Calculated properties

Calculations on Rb2GaPuBr6 in P21/c with r²SCAN+U yield a volume of 37.4 Å³ per atom. Calculations on Co$_{6}$Ni$_{5}$Pt in Immm with r²SCAN yield a volume of 11.1 Å³ per atom. With r²SCAN+U, we obtain for Mn$_{2}$AmCmO$_{6}$ in Pmn2$_{1}$ a volume of 12.0 Å³ per atom. Calculations on ScRuSn4 in I4/mcm with r²SCAN yield a volume of 22.2 Å³ per atom. Measurements on RbC10 (Im-3) find a volume of 11.64 Å³/atom (diffraction). With r²SCAN, we obtain for RbC$_{10}$ in Im$\bar{3}$ a volume of 11.8 Å³ per atom. With r²SCAN, we obtain for NiPd$_{6}$Sb in C2/m a volume of 15.2 Å³ per atom. With r²SCAN+rVV10, we obtain for Pt$_{2}$GaTe$_{3}$ in P$\bar{3}$m1 a volume of 23.9 Å³ per atom. Calculations on Zr$_{4}$Ti$_{2}$In$_{3}$C$_{3}$ in C2/c with r²SCAN yield a volume of 17.3 Å³ per atom.